r2SCAN predicts that Sc2MgTiB4N2 in R3m has an E_f of -1.2 eV/atom.
r2SCAN+U gives molybdenum(V) oxide in Pmmn an E_f of -1.9 eV/atom.
In the lab, GaN (P63mc) shows a formation enthalpy of -100 kJ/mol. r2SCAN gives gallium(III) nitride in P6cc an E_f of -0.4 eV/atom.
Experiment gives PtHg2 (P4/mmm) a formation enthalpy of -44.4 kJ/mol, or -0.1534 eV/atom (quoted). PBEsol predicts that PtHg2 in P4/mmm has an E_f of -0.1 eV/atom.